Ba2V3O9 [No. 9] was studied in r2SCAN+U, where its bulk elastic modulus equals 84 GPa. Within r²SCAN, NbIrZn [No. 62] is found to have a net spin moment of 0.00 μ_B/atom. Within r2SCAN+rVV10, against HSE06's band edges, Sn_{As} in Ba3TaAs3O [No. 62] is found to have an acceptor level position above E_v of 0.86 eV, a depth of the defect's deepest level from the nearer band edge of 0.78 eV, a defect emission peak energy of 0.58 eV and a classical capture barrier of 0.43 eV. barium ditelluride [No. 140] (start: r²SCAN, carriers: electrons) was studied in G₀W₀@r2SCAN, with spin-orbit coupling where it matters, averaged at 300 K, over all directions, where its G0W0 avg. electron mass m* equals 0.49 mₑ. Within r²SCAN, half-Heusler YNiBi [F-43m] is found to have a shear modulus of elasticity of 55 GPa and a modulus of elasticity of 136 GPa. The (201) surface of ScZr2Ga2 [P4/mbm] was studied in r²SCAN, where its γ_surf equals 1.70 J m-2. Within r2SCAN+rVV10, Pb5Te4Se [I4/mmm] is found to have a net spin moment of 0.00 μ_B/atom. YAlC [No. 63] was studied in rev-vdW-DF2, where its barrier height for layer gliding equals 74.51 meV/Å² and its energy barrier for interlayer sliding at the more resistant gap if two exist equals 74.51 meV/Å². Pb2CdRuO6 [No. 12] was studied in r²SCAN, where its ΔE_f equals -1.16 eV atom⁻¹. Within r²SCAN, the (103) CaLaPd4Si4 surface [No. 123] is found to have a γ_surf of 1.14 J m-2. Sr3Ge2B6O16 [P-1] was studied in r2SCAN+rVV10, where its volume per atom equals 10.8 Å³/atom. As measured, it has a volume of 10.87 Å³/atom (293 K, diffraction). K2AuSb [No. 63] was studied in r²SCAN, where its volume per atom equals 34.0 Å³/atom. Within HSE06, pyrochlore lanthanum zirconate is found to have a net spin moment of 0.00 μ_B/atom. Within vdW-DF-cx, ZrTe3 [P21/m] is found to have a density ρ of 6.96 g/cc, an energy relative to competing phases of -32 meV per atom and a total density of states (TDOS) at E_F of 0.31 per eV per atom. As measured, ZrTe3 (P21/m) has a density of 6970 kg/m³. Within HSE06, ordered GaSe0.75S0.25 [No. 8] is found to have a calculated minimum direct energy gap of 2.00 eV and a calculated band gap including spin-orbit coupling of 1.97 eV. Within a fit to the RPA's screening (on r2SCAN's bands), ordered AgIn0.5Ga0.5Te2 [No. 82] is found to have a range-separation parameter of the model dielectric function of 1.15 Å⁻¹. huttonite (thorium orthosilicate) was studied in TASK, where its calculated energy difference ΔE_g between the smallest direct and fundamental band gaps in TASK equals 0.08 eV. TlCuHf2Se5 [No. 63] was studied in r2SCAN+rVV10, where its volume per atom equals 24.5 Å³/atom. Within HSE06, calcium monophosphide [No. 189] is found to have a calculated VBM–CBM gap of 1.00 eV. Within r2SCAN+rVV10, ordered Hf0.5Zr4.5In [No. 123] is found to have a density ρ of 7.59 g/cc, an energy relative to competing phases of 32 meV per atom, an E_coh per atom of 5.67 eV atom⁻¹ and a total density of states (TDOS) at E_F of 0.86 per eV per atom. Within r²SCAN, Pd16B3 [No. 15] is found to have a shear modulus of elasticity of 44 GPa and a modulus of elasticity of 123 GPa. Within r²SCAN, Ta2Nb2C3 [No. 166] is found to have a density ρ of 11.20 g/cc, an energy relative to competing phases of 19 meV per atom, an E_coh per atom of 8.06 eV atom⁻¹ and a total density of states (TDOS) at E_F of 0.22 per eV per atom. tetragonal silver thiogallate was studied in DD-RSH-CAM with spin-orbit coupling, where its calculated VBM–CBM gap equals 2.88 eV. In the lab, it shows a band gap of 2.76 eV (chalcopyrite). AlAsO3 [R-3] was studied in HSE06 with spin-orbit coupling where it matters, over all directions, where its CBM effective mass equals 1.45 mₑ. Within r²SCAN, calcium pyrovanadate [No. 14] is found to have a density ρ of 3.08 g/cc, an energy relative to competing phases of 44 meV per atom and an E_coh per atom of 6.01 eV atom⁻¹. the (011) strontium thiogallate surface [No. 66] was studied in r2SCAN+rVV10, where its E_vac − E_VBM equals 6.67 eV. Within vdW-DF3-opt2, β-LiAsSe2 is found to have a volume per atom of 21.4 Å³/atom. In the lab, it shows a volume of 21.74 Å³/atom (100 K, diffraction). ZnAlAsSe [No. 160] (carriers: electrons) was studied in HSE06 with spin-orbit coupling where it matters, over all directions, where its CBM effective mass equals 0.15 mₑ. Neutral Vac_{W} in magnesium tungsten oxide [No. 12] (W-rich limit) was studied in r²SCAN, where its defect formation energy equals 12.49 eV. Within HSE06, Ba2SrTi2O7 [I4/mmm] is found to have a calculated minimum direct energy gap of 3.63 eV, a calculated band gap including spin-orbit coupling of 3.48 eV, a density ρ of 5.74 g/cc and an energy relative to competing phases of 22 meV per atom. Fe5CoGa6 [No. 65] was studied in r²SCAN, where its bulk elastic modulus equals 143 GPa. MgPt [No. 198] was studied in r²SCAN, where its net spin moment equals 0.00 μ_B/atom.